DFT results

Tb3Fe5O12 [Ia-3d] / AM05 / lattice constant a 12.282 Å [experiment: a = 12.435 Å (diffraction)]
YB₄ [P4/mbm] / rVV10 / lattice constant a 7.113 Å / lattice constant c 4.034 Å [experiment: a = 7.11, c = 4.02 Å (diffraction)]
Cu2Sb-type Mn₂Sb / r2SCAN+rVV10 / lattice constant a 4.096 Å / lattice constant c 6.541 Å [experiment: a = 4.078, c = 6.557 Å (tetragonal Cu2Sb-type)]
rock-salt CaS [Fm-3m] / LAK / lattice constant a 5.719 Å [experiment: a = 5.689 Å (powder, X-ray diffraction)]
rock-salt BaO / HSEsol / lattice constant a 5.474 Å [experiment: a = 5.523 Å (face-centred cubic)]
vysotskite (PdS) / LAK / lattice constant a 6.620 Å / lattice constant c 6.761 Å [experiment: a = 6.429, c = 6.608 Å (diffraction)]
perovskite KZnF₃ [Pm-3m] / vdW-DF2 / lattice constant a 4.161 Å [experiment: a = 4.06 Å (perovskite, cubic perovskite cell)]
Mn3Si [Fm-3m] / AM05 / lattice constant a 5.540 Å [experiment: a = 5.722 Å (BiF3 type, superstructure cell)]
PrPt [Pnma] / DFT (PBEsol) / lattice constant a 7.333 Å / lattice constant b 4.561 Å / lattice constant c 5.704 Å
OsSe₂ [Pa-3] / PBE+D3 / lattice constant a 5.956 Å [experiment: a = 5.945 Å (pyrite type)]
MgS [F-43m] / r2SCANh / lattice constant a 5.658 Å [experiment: a = 5.62 Å (zincblende)]
kesterite-type Cu₂ZnGeS₄ / vdW-DF2 / lattice constant a 5.535 Å / lattice constant c 10.958 Å [experiment: a = 5.342, c = 10.51 Å (X-ray diffraction)]
tetragonal BaTiO₃ [P4mm] / revTPSS / lattice constant a 3.985 Å / lattice constant c 4.051 Å [experiment: a = 3.99 Å]
L12 NbRh₃ / rev-vdW-DF2 / lattice constant a 3.872 Å [experiment: a = 3.857 Å (diffraction)]
B32 LiAl / r2SCAN+D4 / lattice constant a 6.323 Å [experiment: a = 6.37 Å (δ, cubic)]
Rb4Ge(P2S6)2 [C2/c] / LAK / lattice constant a 12.379 Å / lattice constant b 8.106 Å / lattice constant c 23.746 Å / cell angle β 100.25 degrees
RbOs2O6 [Fd-3m] / MS2 / lattice constant a 10.113 Å [experiment: a = 10.114 Å (β-pyrochlore)]
Pb₃Bi(PO₄)₃ [Cc] / HSE06 hybrid DFT / lattice constant a 10.495 Å / lattice constant b 14.817 Å / lattice constant c 9.073 Å / cell angle β 125.30 degrees
FeAl₂O₄ spinel / HSEsol / lattice constant a 8.084 Å [experiment: a = 8.12 Å (H1_1 (spinel type), diffraction)]
YCl₃ [C2/m] / HSE06 hybrid DFT / lattice constant a 6.967 Å / lattice constant b 12.056 Å / lattice constant c 7.122 Å / cell angle β 108.27 degrees [experiment: a = 6.92, b = 11.94, c = 6.44 Å (diffraction, on the paper's own axes)]
full-Heusler Co₂MnSi / HSEsol / lattice constant a 5.546 Å [experiment: a = 5.645 Å]
NaAl11O17 [P63/mmc] / BEEF-vdW / lattice constant a 5.658 Å / lattice constant c 22.809 Å [experiment: a = 5.58, c = 22.45 Å (β-alumina)]
CaSiN₂ [Pbca] / PBE0 / lattice constant a 5.125 Å / lattice constant b 10.198 Å / lattice constant c 14.757 Å [experiment: a = 5.123, b = 10.207, c = 14.823 Å (150 K, diffraction, on the paper's own axes)]
chalcopyrite CdGeP₂ [I-42d] / revPBE / lattice constant a 5.849 Å / lattice constant c 11.039 Å [experiment: a = 5.741, c = 10.775 Å]